Calculated properties

crystal	symmetry	system	measured	theory	remark	result
RuAl	P-6m2, No. 187	on the lattice of CoAl	-	PBEsol	-	mean distance to the nearest neighbour 2.442 Å; mean distance from the Ru site to its 12 nearest neighbours 2.573 Å
Mg4SnSiO8	P3m1, No. 156	+1% uniaxial strain along [0001]	-	revTPSS	-	calculated smallest direct gap 2.898 eV
ordered Ge0.5Si0.5O2	Cc, No. 9	-2.4% biaxial strain in the (001) plane	-	rigid-ion Morse (force field)	doubtful: it relaxed to a cell whose proportions differ from the given one's by over 8%	volume 16.2 Å³ per atom
rock-salt AlN	-	-3% biaxial strain in the (110) plane	unstrained AlN (wurtzite, P63mc): density = 3.26 g/cm³ (300 K)	r²SCAN	-	density 4.333 g/cm³; mean distance to the nearest neighbour 1.962 Å; shortest distance from N to its first shell of neighbours 1.962 Å; longest distance from N to its first shell of neighbours 2.002 Å; strain normal to the (110) plane 0.909 %
2H-WS2	P63/mmc	-	WS2 (P63/mmc): Young's modulus = 302.4 GPa (monolayer)	LDA	-	shear modulus (Hill average) 51.24 GPa; Young's modulus (Hill average) 122.7 GPa; energy relative to the R3m structure -0.73 meV/atom; Poisson's ratio (Hill average) 0.197
NiPS3	C2/m	-	optical gap = 1.8 eV (roughly, the onset of absorption above weak d–d peaks, between 10 and 400 K, by spectroscopic ellipsometry, on a single crystal), ordered moment = 1.05 μB (monoclinic layered honeycomb, for Ni, quoted from earlier experiment)	r²SCAN0	-	calculated smallest direct gap 4.247 eV; largest spin moment on one atom 1.639 μB
KBe2BO3F2	R32, No. 155	at 5 GPa	-	HSE06@PBE	-	calculated smallest direct gap 9.392 eV
CsAlSiO4	Pnc2	-	-	PBEsol	-	formation energy -2.77 eV per atom
Ta3CrVC5	R3m, No. 160	-	-	PET-OMat-S (machine-learned potential)	-	shear modulus (Hill average) 169.4 GPa; Young's modulus (Hill average) 421.8 GPa; elastic constant C11 505.8 GPa; elastic constant C12 170.4 GPa; elastic constant C13 171.2 GPa; elastic constant C33 445.0 GPa
1T-HfSe2	P-3m1, No. 164	-1% uniaxial strain along [11-20]	-	r²SCAN+rVV10	-	volume 25.0 Å³ per atom
BaCdSb2	I4/mmm	-	-	PBEsol	-	volume 30.7 Å³ per atom
CuO	P4/nmm	-	-	r²SCAN	-	density of states within about 0.4 eV of the Fermi level 0.464 states/eV per atom